Computed values

- Pb5S3Se2 (space group C2/m), neutral Pb vacancy (site 3 of 3), 30-atom cell, from the pure elements: PBEsol formation energy 2.22 eV
- RbAsF6 (space group R-3), (11-20) surface, 3.8 Å film: PBEsol IP 9.20 eV
- trigonal CdZnTe$_2$ (space group P3m1, No. 156), (11$\bar{2}$0) facet, film 6.8 angstroms in thickness: WC IP 5.54 eV
- trigonal TaSi$_3$C$_4$ (space group P3m1, No. 156), neutral Ta monovacancy (V$_{\mathrm{Ta}}$), 32-atom supercell, elemental reference states: SevenNet-l3i5 (machine-learned potential) formation energy 4.32 eV
- orthorhombic Ni$_2$GeSi (space group Pmc2$_1$, No. 26): PET-OMat-S (machine-learned potential) bulk elastic modulus 148 GPa
- rhombohedral Bi$_2$Te$_3$ (bismuth(III) telluride) (space group R$\bar{3}$m, No. 166), sheet, thickness of 3 layers: PBE0@PBE IP 5.28 eV [measured: Bi2Te3 (R-3m): ionisation energy 5.3 eV (photoemission threshold)]
- Al7P3As4 (space group C2), Zn substituting for Al (site 2 of 4), 1 in 14: PBE lattice parameter a 12.60 Å, lattice parameter b 5.638 Å, lattice parameter c 8.897 Å, average of the 4 shortest interatomic distances from the doping site 2.437 Å, per-atom volume change ΔV/V$_0$ -0.064 %
- hexagonal TaNbC$_2$ (space group P$\bar{6}$m2, No. 187), (11$\bar{2}$0) facet, film 6.0 angstroms in thickness: r2SCAN (remark: doubtful: it includes the strain energy of another functional's geometry) surface formation energy 2.69 J m⁻²
- Fe (space group Fm-3m): WC (remark: doubtful) density of states within about 0.4 eV of the Fermi energy 1.621 states/eV per atom
- D019 WCo3 (space group P63/mmc), (0001) surface, 6.1 Å film: PET-OMat-S (machine-learned potential) surface formation energy 2.67 J m⁻²
- SrTe (strontium monotelluride), (110) film, approximately 9 Å thick, with Pb on the outermost Sr sites: LDA IP 5.29 eV
- GeSiO4 (space group Pmn21), neutral Si-on-Ge antisite, 48-atom cell, from the pure elements: MACE-MPA-0 (machine-learned potential) formation energy -3.03 eV
- monoclinic Y$_2$TaNbO$_8$ (space group P2, No. 3): PBE (remark: doubtful: it includes the strain energy of another functional's geometry) enthalpy of formation -3.24 eV/atom
- HfGe2SiO8 (space group Pm): PBEsol m$_e$* 0.40 m₀
- rhombohedral Ga$_4$Al$_4$N$_4$As$_3$P (space group R3m, No. 160): MACE-MPA-0 (machine-learned potential) elastic stiffness coefficient c$_{44}$ 32.18 GPa, highest zone-center phonon frequency of the computed cell 602.3 cm-1, GaAlNP–GaAlNAs mixing energy (R3m endmembers as reference) 5.107 meV per atom
- orthorhombic Cd$_2$Zn$_2$SnGeO$_8$ (space group Pmm2, No. 25): PBE density ρ 6.291 g/cm³, average nearest-neighbor distance 2.016 Å, lattice parameter a 3.219 Å, lattice parameter b 6.189 Å, lattice parameter c 8.943 Å, average distance d$_{avg}$ from Sn to the 6 nearest atoms 2.117 Å
- monoclinic hafnium dioxide: r2SCAN shortest interatomic contact 2.041 Å
- FePd (space group R-3m): SevenNet-l3i5 (machine-learned potential) bulk elastic modulus 186 GPa
- SnPbGe2 (space group Pmm2): PBE+D3 density of states within about 0.4 eV of the Fermi energy 0.211 states/eV per atom
- rhombohedral SnGe (space group R$\bar{3}$m, No. 166), neutral Ge monovacancy (V$_{\mathrm{Ge}}$), 28 atoms per supercell: revPBE density of states within about 0.4 eV of the Fermi energy 0.279 states/eV per atom
- monoclinic MgGeO$_3$ (magnesium metagermanate) (space group C2/m, No. 12), (100) facet, film 10.7 angstroms in thickness: PBEsol calculated lowest direct bandgap 2.038 eV [measured: bulk MgGeO3 (Pbca): optical gap 5.68 eV (polycrystal, 295 K, diffuse reflectance)]
- orthorhombic TaWO$_4$ (space group Cmmm, No. 65), (100) facet, film 3.5 angstroms in thickness: PET-MAD-S 1.6 (machine-learned potential) surface formation energy 1.47 J m⁻²
- calcite-type indium orthoborate, neutral O monovacancy (V$_{\mathrm{O}}$), 40 atoms per supercell: r2SCAN average displacement of first-nearest-neighbor atoms away from the defect site -0.089 Å, greatest distance moved by any host atom 0.403 Å
- trigonal HfZrTiN$_3$ (space group P3m1, No. 156), Hf-site Sn (Sn$_{\mathrm{Hf}}$), 1/4 substitution: PBEsol (remark: doubtful) substitution energy 6.34 eV